First-principles data

When GaNiTe2 (space group R-3m, No. 166) is calculated with r2SCAN+rVV10, the average volume per atom is 23.2 Å3/atom. We ran r²SCAN on NbCrPt5 (space group Pm) and found that its average volume per atom is 15.3 Å3/atom. We ran r²SCAN on TiGa2BaO6 (space group P-31m, No. 162) and found that its average volume per atom is 14.4 Å3/atom. We ran r²SCAN on Mg5Sn(CN2)6 (space group P-3m1) and found that its average volume per atom is 11.6 Å3/atom. When Ni5Sc3La2 (space group Cmcm, No. 63) is calculated with r²SCAN, the average volume per atom is 18.7 Å3/atom. When SrRa3Si2O8 (space group C2/c, No. 15) is calculated with r²SCAN, the average volume per atom is 16.9 Å3/atom. When GeTcO3 (space group R-3, No. 148) is calculated with r²SCAN, the average volume per atom is 14.4 Å3/atom. We ran r2SCAN+rVV10 on arsenic monofluoride (space group P31, No. 144) and found that its average volume per atom is 19.4 Å3/atom. When Ta3AlN6 (space group Ia-3, No. 206) is calculated with r²SCAN, the average volume per atom is 11.1 Å3/atom. We ran r2SCAN+rVV10 on NiSi2Se5F (space group P1, No. 1) and found that its average volume per atom is 23.8 Å3/atom. We ran r²SCAN on Zn3GdO4 (space group P3, No. 143) and found that its average volume per atom is 13.3 Å3/atom. We ran r²SCAN on U3N5 (space group C2/c, No. 15) and found that its average volume per atom is 14.2 Å3/atom. When Mo2Ta2C3 (space group R-3m, No. 166) is calculated with r²SCAN, the average volume per atom is 11.7 Å3/atom. When titanium mononitride (space group P63/mmc, No. 194) is calculated with r²SCAN, the average volume per atom is 11.1 Å3/atom. In the lab, TiN (Fm-3m) shows a volume of 9.49 Å³/atom (diffraction). When Ir4Si3 (space group R-3m, No. 166) is calculated with r²SCAN, the average volume per atom is 13.9 Å3/atom. When CoLaC (space group P21/c, No. 14) is calculated with r²SCAN, the average volume per atom is 15.6 Å3/atom.